Calculated properties

PdPb2 intermetallic in I4/mcm, +1% biaxial strain parallel to (001); PBE; atomic volume: 24.9 A^3/atom; vs observed: unstrained PdPb2 (I4/mcm): volume 22.95 Å³/atom (diffraction)
Pb2SnNbO6 in P4/mmm, at 5 GPa; AM05; electronic density of states near the Fermi level (within about 0.2 eV): 0.337 states/eV per atom
ordered WSe1.75Te0.25 in P3m1; GFN1-xTB (tight binding); electron effective mass m*: 0.57 mₑ
ordered Sc0.25Ga0.75N in Pm-3m; SevenNet-0 (machine-learned potential); Hill-averaged shear modulus GH: 122.6 GPa; VRH Young's modulus: 310.5 GPa; elastic modulus C11: 348.6 GPa; elastic modulus C12: 158.2 GPa; elastic modulus C44: 145.1 GPa; polycrystalline Poisson's ratio ν (Hill average): 0.267
Sr2CaTi2O7 in I4mm, +2.25% biaxial strain in the (100) plane, other dimensions held; rigid-ion Morse (force field); strain energy Es: 12.14 meV/atom; ⟨σ∥⟩ (tension positive): 6.362 GPa
Cr3WMo2N6 (chromium tungsten molybdenum nitride) in Cm, -1% strain applied along the [010] axis; PBEsol; longest Mo bond length in the first coordination shell: 2.173 Å; mean transverse normal strain: 0.241 %
alpha-PbO2-type silica; PBE; atomic volume: 7.9 A^3/atom; vs observed: SiO2 (P3121): volume 12.62 Å³/atom (diffraction)
BeZnS2 (beryllium zinc sulfide) in P3m1; MACE-MPA-0 (machine-learned potential); atomic volume: 17.3 A^3/atom
ReZrS2Te2 in P-6m2; PBE+D3(BJ); magnetization M: 0.05 μB per atom
ordered InSe0.5S0.5 in Pmn21; MACE-MPA-0 (machine-learned potential); atomic volume: 27.0 A^3/atom
SnZrS3 (tin zirconium sulfide) in R3m; PBE (remark: doubtful: it includes the strain energy of another functional's geometry); heat of formation: -0.98 eV atom⁻¹
CuCrSnS4 (copper chromium tin sulfide) in Imma; PBE; magnetization M: 0.20 μB per atom
CdVBiO6 (cadmium vanadium bismuth oxide) in P-1, constrained to the CdTaVO6 lattice; LDA; calculated E_gap: 0.63 eV
In2Ni3PBr in R3m, +2% equibiaxial strain in (0001), other strain components zero; r2SCAN; electronic density of states near the Fermi level (within about 0.2 eV): 0.422 states/eV per atom
AgGdOSe in I41md; PBEsol; heat of formation: -1.50 eV atom⁻¹
anti-CdI2-type dititanium oxide; PET-OMAD-S (machine-learned potential); atomic volume: 11.9 A^3/atom
ordered MgCdSi0.5Ge0.5O4 in Imm2; PBEsol; directional harmonic mean hole mass ⟨1/mh*⟩⁻¹: 1.047 mₑ
sudburyite (palladium antimonide), +1.5% biaxial strain parallel to (10-10); MACE-MPA-0 (machine-learned potential); strain energy Es: 3.055 meV/atom; ⟨σ∥⟩ (tension positive): 1.513 GPa
MgCdW2O8 in P2; PBE; mean distance d_avg of the 6 nearest atoms from the Cd site: 2.284 Å
Mn5SiP3 in C2/c; PBE; magnetization M: 0.83 μB per atom
InGa3O6 in R3, +1.2% uniaxial strain along [0001]; PET-OMAD-S (machine-learned potential); strain energy Es: 1.139 meV/atom; uniaxial stress (tension positive): 2.782 GPa
bismuth chloride, nanosheet, constrained to the YCl3 lattice; LDA; directional harmonic mean hole mass ⟨1/mh*⟩⁻¹: 2.105 mₑ
Sr2ZrVS6 (strontium zirconium vanadium sulfide) in P-3m1; SevenNet-0 (machine-learned potential); atomic volume: 23.6 A^3/atom
Hf2ZrCrN4 in Pmm2; PBEsol (remark: doubtful: it includes the strain energy of another functional's geometry); heat of formation: -1.56 eV atom⁻¹
PbS in Cmcm; LDA (remark: doubtful); calculated smallest direct gap: 0.961 eV; vs observed: PbS (rocksalt, Fm-3m): smallest direct gap 0.41 eV (300 K, direct)
gallium triiodide, nanosheet, constrained to the InI3 lattice; PET-OMAD-S (machine-learned potential) (remark: without LO-TO splitting); highest optical phonon frequency at Γ: 195 1/cm
omega-phase titanium; r2SCAN (remark: doubtful: the average over energy may be far from the value at the Fermi level itself, and can even change the other way); electronic density of states near the Fermi level (within about 0.2 eV): 0.798 states/eV per atom
MnBN2 in P-6m2; LDA; atomic volume: 12.1 A^3/atom
neodymium chromite in Pm-3m; PBEsol (remark: not the ground state); calculated E_gap: 0.00 eV; vs observed: NdCrO3 (Pnma): optical gap 3.1 eV (at room temperature, from a Tauc plot of absorption, on a polycrystal)
ZrSnS4 (zirconium tin sulfide) in P2/m, +2% strain along [001], no Poisson relaxation; HSE06; calculated E_gap: 0.39 eV
CaCd2As2 in P-3m1; PBEsol0; calculated smallest direct gap: 1.560 eV
ordered Ta0.25Nb0.75C in P-6m2; PBE; electronic density of states near the Fermi level (within about 0.2 eV): 0.499 states/eV per atom